Simulation summary

Compound	Symmetry	System	Functional	Remark	Result	measured
Sc4Sb2PS	P4/mmm	on the lattice of Sc4Sb2PSe	mBEEF	-	density of states within about 0.2 eV of the Fermi level 0.285 states/eV per atom	-
PdMn5	Amm2, no. 38	-	SevenNet-0 (machine-learned potential)	-	lowest optical phonon at the zone centre (negative if imaginary) 81.37 cm⁻¹	-
ZrO2	Pca2_1, no. 29	+1.5% biaxial strain parallel to (010)	MS1	-	hole mass (harmonic mean over directions) 2.096 m_e	-
C10H7N3	P-1, no. 2	-1.2% biaxial strain parallel to (010)	r2SCAN+D3(BJ)	-	longest distance from H to its first shell of neighbours 1.083 Å; strain normal to the (010) plane 0.957 %	-
rock-salt CaO	Fm-3m, no. 225	-1.2% [110] uniaxial strain	PET-OMAD-S (machine-learned potential)	-	volume 13.4 Å³/atom	unstrained CaO (Fm-3m): volume = 13.94 Å³/atom (298 K, diffraction)
Au4Ti	I4/m, no. 87	+1% biaxial strain parallel to (001)	DFT (r2SCAN)	doubtful: the average over energy may be far from the value at the Fermi level itself, and can even change the other way	density of states within about 0.2 eV of the Fermi level 0.611 states/eV per atom	-
Ag2SrS2	I4_1/amd, no. 141	+1.5% [100] uniaxial strain, lateral dimensions fixed	DFT (r2SCAN)	-	hole mass (harmonic mean over directions) 0.527 m_e; energy relative to the unstrained cell 0.947 meV/atom; uniaxial stress, positive in tension 0.938 GPa	-
Zr3CrAl2C2	P-3m1	on the lattice of Zr3NbAl2C2	DFT (r2SCAN)	-	net moment 0.17 μB/atom	-
cubic InN	-	-	DFT (r2SCAN)	-	energy relative to the R3m structure 4.90 meV/atom	-
Co3Sr2Sb4	P-4m2, no. 115	-	WC	doubtful: it includes the strain energy of another functional's geometry	energy of formation -0.39 eV/atom	-
Zn2BaO3	Immm, no. 71	constrained to the SrZn2O3 lattice	hybrid DFT (HSE06)	-	calculated smallest direct gap 3.855 eV	-
Nb3B4	Immm, no. 71	+0.8% biaxial strain parallel to (010)	DFT (r2SCAN)	-	longest distance from Nb to its first shell of neighbours 2.602 Å; strain normal to the (010) plane -0.522 %	-
Al6MnGe2	P-62m, no. 189	-	DFT (r2SCAN)	-	bulk modulus 95 GPa	-
Nb6SrO16	Amm2, no. 38	-	hybrid DFT (HSE06)	-	mean electron mass 0.60 m_e	-
Fe2Ni5Pd5	Pmm2	Pmm2 order with 67% unlike pairs	DFT-PBEsol	-	volume 12.4 Å³/atom	-
ZnGa2Se4	R3m	-	rev-vdW-DF2	-	density of states within about 0.2 eV of the Fermi level 0.120 states/eV per atom	-
Hf2ScLiO6	R3, no. 146	constrained to the LiScPb2O6 lattice	evGW@r2SCAN	-	calculated smallest direct gap 7.762 eV	-
Ni2GaS3	Cm	-	DFT-PBEsol	-	density of states within about 0.4 eV of the Fermi level 0.493 states/eV per atom	-
VInCd2As4	I-4, no. 82	+1.5% biaxial strain parallel to (001)	DFT (r2SCAN)	-	strain normal to the (001) plane -2.121 %	-
Cu2HgSnS4	I-42m	-	GAM	-	energy of formation -0.19 eV/atom	-
Cu2Zr8AsP	P4/m, no. 83	under 10 GPa	DFT-PBEsol	-	volume 17.4 Å³/atom	-
GaSiO3	P-31m, no. 162	shear strain of +1.5% between the [1-100] and [0001] directions	MACE-MPA-0 (machine-learned potential)	-	energy relative to the unstrained cell 0.283 meV/atom; shear stress 0.512 GPa	-
Ni4YB	P6/mmm, no. 191	-0.5% biaxial strain parallel to (0001)	DFT (r2SCAN)	-	calculated band gap 0.00 eV	unstrained Ni4YB (P6/mmm): band gap = 0 eV (a metal, no gap)
Au2Cr	Pnma, no. 62	-	hybrid DFT (HSE06)	not the ground state	net moment 1.48 μB/atom	-
HfSiO4	F-43m	+1.2% uniaxial strain along [110]	GW (G₀W₀@PBE)	-	calculated band gap 7.04 eV	unstrained HfSiO4 (amorphous): band gap = 6.0 eV
CdAs2	I4_122, no. 98	(110)-plane biaxial strain: +2%, cell clamped out of plane	DFT (r2SCAN)	-	median energy of the optical transitions 3.199 eV; energy relative to the unstrained cell 6.505 meV/atom; mean in-plane stress, positive in tension 2.140 GPa	-
CsRb2CdF5	Immm	-2.25% biaxial strain in the (100) plane	DFT (r2SCAN)	doubtful	hole mass (harmonic mean over directions) 1.942 m_e	-
Al2Li3La	P6/mmm, no. 191	-	hybrid DFT (HSE06)	without LO-TO splitting	top optical phonon 451 cm-1	-
GdLa6Se8	Fm-3m, no. 225	-	hybrid DFT (HSE06)	-	lowest optical phonon at the zone centre (negative if imaginary) 65.64 cm⁻¹	-
GaZnTi6	Pm-3, no. 200	(001)-plane biaxial strain: +4.5%, cell clamped out of plane	DFT (LDA)	-	calculated band gap 0.00 eV	-
BiCuTe	C2/c, no. 15	-	BEEF-vdW	doubtful: it includes the strain energy of another functional's geometry	energy of formation 0.01 eV/atom	-
C5H10N2O7P2	P-1, no. 2	-	TASK	-	calculated band gap 5.47 eV	-